First-principles data

Task: estimate the r2SCAN+rVV10 result for CsZn4P3 [P4/mmm].
Answer: ΔH_f -0.41 eV atom⁻¹

Q: What does r2SCAN give for Cs2HgZnF6 [Fm-3m]?
A: The ΔH_f is -2.50 eV atom⁻¹.

Q: What does HSEsol give for CaHgO2 [R-3m]?
A: The ΔH_f is -1.82 eV atom⁻¹.

Measurements on MgCu2 (Fd-3m) find a formation enthalpy of -34.79 kJ/mol (powder, solution calorimetry in liquid aluminium).
Q: What does r2SCAN give for C15 MgCu2?
A: The ΔH_f is -0.13 eV atom⁻¹.